MnFeO2(OH)2 [Fdd2]
functional: r2SCAN+U
mass density: 4.40 g cm⁻³

NbCuSiH [P4/nmm]
functional: DFT (r2SCAN)
rigidity modulus: 67 GPa
Young's modulus (Y): 178 GPa

Y13Ni2Ga4 [Immm], spin-unpolarized
functional: DFT (r2SCAN)
E_f: -0.29 eV atom⁻¹

U3AsP3 [Cc], species: Zr, start: crystal
functional: DFT (r2SCAN)
energy given off on taking up solid Zr: 2.82 eV per Zr atom
mass of Zr taken up in step 1 relative to initial sample mass: 5.2 %

O [Aea2]
functional: r2SCAN+D4
volume: 14.8 Å^3/atom

LiLa4NiO8 [Cmmm]
functional: PBEsol+DMFT at 600 K
magnetic-ion contribution to the states at the poorer edge of that gap: 45 %

Ni3Mn2TeO8 [R-3m], transition: Curie
functional: r2SCAN+U fit to orders, Monte Carlo
Curie temperature from energy mapping: 82 K

Fe2CoRh [P4/mmm]
functional: DFT (PBE)
E_f: -0.02 eV atom⁻¹

trigonal YOF
functional: r2SCANh
calculated E_g^dir: 6.38 eV
mass density: 5.26 g cm⁻³
formation energy ΔE_cp relative to the most competing phases: -29 meV atom⁻¹
measured: band gap 7.2 eV (powder), density 5.23 g/cm³ (rhombohedral, powder, X-ray density, X-ray diffraction)

Rb3La2AuO4 [R-3m]
functional: DFT (r2SCAN)
mass density: 5.95 g cm⁻³
formation energy ΔE_cp relative to the most competing phases: 58 meV atom⁻¹
E_coh: 4.75 eV atom⁻¹

LiRa2OsO6 [Fm-3m]
functional: DFT (r2SCAN)
maximum local moment m_max: 0.45 Bohr magnetons
magnetic polarization J: 0.08 T
unsigned degree of spin polarisation at E_F: 92 %
energy of the lowest non-ferromagnetic order relative to the ferromagnetic state: 17 meV per magnetic atom

defect chalcopyrite CdAl2Te4 [I-4]
functional: DFT (r2SCAN)
E_f: -0.59 eV atom⁻¹

Tl2LuF5 [Cmcm]
functional: hybrid DFT (HSE06)
calculated band gap: 4.52 eV

Na2RuNbO6 [R-3]
functional: DFT (r2SCAN)
maximum local moment m_max: 1.40 Bohr magnetons
magnetic polarization J: 0.00 T
energy of the lowest non-ferromagnetic order relative to the ferromagnetic state: -337 meV per magnetic atom

NaAgCl4 [I4/mcm]
functional: HSEsol
calculated E_g^dir: 1.73 eV
mass density: 3.15 g cm⁻³
formation energy ΔE_cp relative to the most competing phases: 56 meV atom⁻¹

LaZn2Ga2 [Imm2]
functional: DFT (r2SCAN)
volume: 19.5 Å^3/atom

Cr2VO7 [P1]
functional: r2SCAN+U
E_f: -2.02 eV atom⁻¹

Fe5Se6 [Pmm2]
functional: hybrid DFT (HSE06)
calculated band gap: 1.05 eV

Se [Pm-3m]
functional: r2SCAN+D3
volume: 21.9 Å^3/atom
measured: Se (P21/c): volume 28.47 Å³/atom (173 K, diffraction)

ZnCoSe2 [I-42d], transition: Néel
functional: PBE+U linear response, Monte Carlo
T_N (linear response): 150 K

MgWPt8 [P4/m]
functional: DFT (PBE)
mass density: 18.71 g cm⁻³
formation energy ΔE_cp relative to the most competing phases: 70 meV atom⁻¹
E_coh: 5.72 eV atom⁻¹
density of states at the Fermi level: 1.00 per eV per atom

α-ZrNCl
functional: HSE06+D3
net magnetization: 0.00 μ_B/atom

Ta2CrRh [Fm-3m]
functional: DFT (r2SCAN)
mass density: 14.05 g cm⁻³
formation energy ΔE_cp relative to the most competing phases: 146 meV atom⁻¹
E_coh: 6.38 eV atom⁻¹
density of states at the Fermi level: 0.93 per eV per atom

K2MgSi [Cmcm]
functional: DFT (r2SCAN)
mass density: 1.57 g cm⁻³
E_coh: 2.04 eV atom⁻¹

MnCrS2 [C2/m]
functional: DFT (r2SCAN)
calculated band gap: 0.25 eV

BaP2 [P21/c]
functional: r2SCAN+rVV10
mass density: 4.14 g cm⁻³
formation energy ΔE_cp relative to the most competing phases: -5 meV atom⁻¹
E_coh: 4.12 eV atom⁻¹

Zr3Pt3In2Te [Imm2]
functional: DFT (PBE)
volume: 22.2 Å^3/atom

LuN [Fm-3m]
functional: hybrid DFT (HSE06)
calculated band gap: 0.85 eV
measured: band gap 1.6 eV (rock-salt)

CsHfTaO5 [C2/m], neutral point defect Vac_O
functional: DFT (r2SCAN)
E_vac (most electronegative element): 6.57 eV
ΔM_tot per vacancy: 0.00 Bohr magnetons

LiCo2FeS4 [I-4]
functional: DFT (r2SCAN)
volume: 18.6 Å^3/atom

Li2Cu(CN)3 [Cm]
functional: DFT (r2SCAN)
volume: 13.1 Å^3/atom

Cs2NiFe(CN)6 [Fm-3m]
functional: r2SCAN+rVV10
net magnetization: 0.12 μ_B/atom